Calculated properties

The (100) surface of orthorhombic gersdorffite (NiAsS) (8.4 Å thick layer) was studied in HSE, where its theoretical band gap equals 0.00 eV.
The point defect Hg_Cu in Cu2Ga2STe3 (No. 5) (1 out of 8) was studied in PET-OMat-S+D3(BJ) (machine-learned potential), where its energy of substitution equals 0.72 eV.
Within SevenNet-0 (machine-learned potential), Cu2SnTeS2 (No. 9) is found to have a S-wave velocity of the polycrystalline material of 1.564 km s⁻¹ and a Debye temperature from elastic wave velocities of 184.4 K.
The point defect Bi_Sn (site 1 of 4) in NiAg11Sn4 (No. 25) (1 out of 8) was studied in r²SCAN, where its energy of substitution equals 0.24 eV.
Within vdW-DF2, Ni5O8 (No. 12) (remark: not the ground state; doubtful: it includes the strain energy of another functional's geometry) is found to have a ΔH_f of -0.96 eV/atom.
Experimentally, undoped Y2O3 (bixbyite, Ia-3) has a band gap of 5.5 eV. Ti substituting for Y in A-type Y2O3 (P-3m1) (1 in 18) was studied in HSE, where its theoretical maximum gap around the Fermi energy equals 3.285 eV, its theoretical energy gap between occupied and unoccupied states equals 1.655 eV, its cell spin magnetic moment equals 1 Bohr magnetons and its maximum local spin moment equals 0.890 Bohr magnetons.
BaNbRhO6(11-20) surface (No. 149) (10.5 Å thick layer) was studied in r²SCAN, where its magnetic moment equals 0.11 μ_B/atom.
Te substituting for In in InSb (P3m1) (1 in 18) was studied in TM (remark: doubtful: the moment doesn't fit the electron count, so bands are partly filled on this k-mesh), where its cell spin magnetic moment equals 0.750 Bohr magnetons and its maximum local spin moment equals 0.139 Bohr magnetons.
CaMgZn2Se4 (Amm2) was studied in HSE (remark: doubtful: the cell and its end members may not have kept one structure), where its MgZnSe2–CaZnSe2 mixing energy (Cmmm endmembers as reference) equals 15.89 meV/atom.
Within HSE, the point defect Va_F^{×} in RbGeFBr2 (No. 11) (periodic cell with 40 atoms) is found to have a theoretical maximum gap around the Fermi energy of 2.169 eV, a theoretical energy gap between occupied and unoccupied states of 2.169 eV, a cell spin magnetic moment of 1 Bohr magnetons and a maximum local spin moment of 0.389 Bohr magnetons.
LaCrB4 (No. 65) was studied in GGA-PBEsol, where its mean atomic volume equals 10.6 Å^3/atom.
The point defect Va_Ba^{×} in BaMg2Bi2 (No. 139) (relative to the pure elements, supercell of 45 atoms) was studied in GGA-PBEsol (remark: doubtful), where its defect formation enthalpy ΔH_f equals 2.83 eV.
A 2D slab of Al2Se5 (No. 12) (4-layer stack) was studied in r²SCAN, where its hole effective mass (harmonic mean over directions) equals 0.697 m0.
The point defect Cu_Pd (next to 8 Pd and 4 Te) in Pd5Au2Te (No. 12) (1 out of 20) was studied in HSE, where its energy of substitution equals -0.24 eV.
Within mBEEF, K2Sr2Ge2O7 (No. 147) is found to have a mean atomic volume of 18.4 Å^3/atom.
RhPt2Zn4 (No. 139) was studied in HISS (remark: doubtful: it relaxed to a cell whose proportions differ from the given one's by over 8%), where its D(E) averaged from about 0.4 eV below to about 0.4 eV above E_F equals 0.239 states/eV per atom.
Within r2SCAN+rVV10, the point defect Zn_Na in NaLaTl2I6 (No. 146) (1 out of 4) is found to have an energy of substitution of 3.07 eV.
Within r²SCAN, the point defect Va_Cd^{×} (site 1 of 3) in MgCd3Hg2Te6 (No. 156) (periodic cell with 36 atoms) (remark: doubtful) is found to have a cell spin magnetic moment of 0.444 Bohr magnetons and a maximum local spin moment of 0.083 Bohr magnetons.
The (110) surface of RuPdAs (F-43m) (10.1 Å film) was studied in GGA-PBEsol, where its D(E) averaged from about 0.2 eV below to about 0.2 eV above E_F equals 0.621 states/eV per atom.
The point defect I_Te (site 2 of 3) in HfPd2Te6 (No. 164) (1 out of 24) was studied in HSE06+D3(BJ), where its D(E) averaged from about 0.4 eV below to about 0.4 eV above E_F equals 0.376 states/eV per atom.
Within PET-OMat-S (machine-learned potential), CsKSiH6 (No. 216) (remark: without LO-TO splitting) is found to have an ω_max(Γ) of 1741 cm^-1.
Within HSE12s, BaCu2Ga5 (No. 71) is found to have a theoretical band gap of 0.00 eV.
Within BEEF-vdW, Pd substituting for Rh (site 2 of 4) in Ca3Rh8In (R3m) (1 in 32) is found to have a D(E) averaged from about 0.4 eV below to about 0.4 eV above E_F of 1.001 states/eV per atom.
The point defect Li_Pt in A15 Mo3Pt (No. 223) (1 out of 8) was studied in HSE, where its energy of substitution equals 1.69 eV.
The point defect Li_W in α-WO3 (No. 129) (1 out of 8) was studied in r²SCAN (remark: doubtful: two programs disagree under PBEsol), where its energy of substitution equals 12.08 eV.
Within HSE, the (110) surface of MgZn2O3 (C2221) (12.9 Å film) is found to have an ionization energy of 7.03 eV.
Within r²SCAN, Fe substituting for Mn in CaMn2Bi2 (P-3m1) (1 in 12) (remark: doubtful: the moment doesn't fit the electron count, so bands are partly filled on this k-mesh) is found to have a cell spin magnetic moment of 1.137 Bohr magnetons and a maximum local spin moment of 4.443 Bohr magnetons.
Within SevenNet-0 (machine-learned potential), Mo substituting for Mg in wurtzite MgTe (P63mc) (1 in 24) is found to have an energy of substitution of 3.31 eV.
The (110) surface of TaVRuAl (F-43m) (4.4 Å film) was studied in v2-sregTM, where its D(E) averaged from about 0.2 eV below to about 0.2 eV above E_F equals 1.031 states/eV per atom, its spin polarisation of the electronic states near the Fermi level equals 21.26 % and its maximum local spin moment equals 1.961 Bohr magnetons.
The point defect N_O (site 4 of 4) in Ba3TaSn2O9 (No. 123) (1 out of 18) was studied in r²SCAN, where its D(E) averaged from about 0.4 eV below to about 0.4 eV above E_F equals 0.044 states/eV per atom.
Within LDA, the (100) surface of BaAl2Te4 (P4/nbm) (12.7 Å film) (remark: doubtful: it includes the strain energy of another functional's geometry) is found to have a surface energy γ of 0.30 J m-2.
Ag2Zn3Ga2(100) surface (No. 12) (13.0 Å thick layer) was studied in GGA-PBEsol (remark: doubtful), where its D(E) averaged from about 0.2 eV below to about 0.2 eV above E_F equals 0.327 states/eV per atom.